Calculations on Rb₂ZrO₂S (Cmcm, no. 63) (ion: Bi3+) with r²SCAN with spin-orbit coupling, ΔSCF scaled to measurement yield a Bi³⁺ A-band absorption energy of 2.70 eV.
With r2SCAN meta-GGA, we obtain for HfO2: polar orthorhombic HfO2 with 2 Si added, and 2 Hf and 1 O removed, in charge state +2, structure 26dfe8 an E − E_start of -0.88 eV.
Calculations on YSb₂O₄Cl (P4/mmm, no. 123) with HSE06 hybrid DFT yield a calculated bandgap energy of 1.7 eV.
With r²SCAN+rVV10, we obtain for Sr₂TeF₂ (I4/mmm, no. 139) a magnetic moment per atom of 0.0 Bohr magnetons per atom.
Calculations on copper gallium chloride (CuGaCl₄) (P-42c, no. 112) with r2SCAN meta-GGA yield a hole self-trapping energy of 0.63 eV and an ε_STH − ε_VBM of 1.24 eV.
With HSE06 hybrid DFT, we obtain for NaIO₃ (Pnma, no. 62) a calculated bandgap energy of 5.1 eV.
With RPBE, we obtain for an intermetallic NpAu₂Cd₂(10-1) slab (C2/m, no. 12) a DFT-RPBE adsorption energy E_ads of H of 0.29 eV, an E_ads of CO (RPBE) of -0.46 eV and a H adsorption energy minus CO adsorption energy (RPBE) of 0.75 eV.
With r2SCAN meta-GGA, we obtain for LuSnSbO₆ (P312, no. 149) a volume of 13 A^3/atom.
With PET-MAD, we obtain for the (210) surface of ScNiP (Pnma) a machine learning force field (MLFF) energy of nondissociative CH₄ adsorption at MLFF-relaxed geometries of -0.34 eV and a co-adsorption energy of neighbouring CH₄ fragments from a machine-learning interatomic potential at its own optimised geometries of 0.15 eV.
Calculations on a (112)-oriented surface of lanthanum cadmium selenide (La₂CdSe₄) (I-42d, no. 122) (different surface termination) with r²SCAN+rVV10 yield a surface energy σ of 0.7 J m-2.
Calculations on SrPr3Ni4 (P21/m) (compare: mixture) with RPBE (remark: 4f levels left out) yield a volume calculated with the RPBE functional of 24.65 A^3/atom and an E_form (GGA-RPBE) of -0.216 eV/atom.
Calculations on CsCo2P2 (I4/mmm) (no spin) with DFT (PBE) yield a volume of 20 A^3/atom.
Calculations on a neutral Ag monovacancy (V_Ag) in silver gold sulfide (AgAuS₂) (P2₁/c, no. 14) with r2SCAN meta-GGA yield a vacancy-induced change in total magnetic moment of 0.00 μB.
With HSE06+D3, we obtain for Pb2HgO2Cl2 (C2/m) an E_f of -1.1 eV/atom.
Calculations on calcium cadmium oxide (Ca₄CdO₅) (I4/m, no. 87) with r²SCAN+rVV10 yield a volume of 13 A^3/atom.
Measurements on Th3N4 (R-3m) find a volume of 16.94 Å³/atom (diffraction). Calculations on Th3N4 (R-3m) with r²SCAN+rVV10 yield a volume of 17 A^3/atom.
With r2SCAN meta-GGA, we obtain for cesium platinum fluoride (Cs₂PtF₆) (P-3m1, no. 164) a magnetic moment per atom of 0.0 Bohr magnetons per atom.
Calculations on CsRu2PtP3 (F222) with a learned potential, which relaxed it where DFT didn't yield a MLIP-relaxed volume of 23.77 A^3/atom, a formation energy after relaxation with a machine-learned potential only of -0.540 eV/atom and an energy above the convex hull after relaxation with a machine-learned potential alone of 71 meV per atom.
As measured, TlI (Cmcm) has a cohesive energy of 425 kJ/mol, or 2.2 eV per atom (heats of formation). As measured, TlI (phase not stated) has a density of 7.1 g/cm³ (one of two forms listed, form not named). Calculations on rock-salt TlI with r²SCAN+rVV10 yield a volumetric mass density of 6.55 g/cm^3, an E_hull (compound itself excluded from the hull) of 20 meV per atom and an E_coh of 2.61 eV/atom.
Calculations on intermetallic LiPt₂ (P6₃/mmc, no. 194) with DFT (PBE) yield an E_f of -0.4 eV/atom.
Calculations on the H₃CO–Si–Si(O)–H surface dimer under +2% strain with DFT (PBE) yield a destabilization energy from strain and crowding of 1.07 eV per dimer and an IE of 4.55 eV.
With r2SCAN meta-GGA, we obtain for pyrite-type RhTe₂ an E_f of -0.4 eV/atom.
Calculations on a (010)-oriented surface of platinum germanide (PtGe₂) (Pnnm, no. 58) with r²SCAN+rVV10 yield a surface energy σ of 1.4 J m-2.
With r2SCAN meta-GGA, we obtain for Na₂ZrTeO₆ (P2₁/c, no. 14) a volumetric mass density of 5.04 g/cm^3, an E_hull (compound itself excluded from the hull) of -33 meV per atom and an E_coh of 4.96 eV/atom.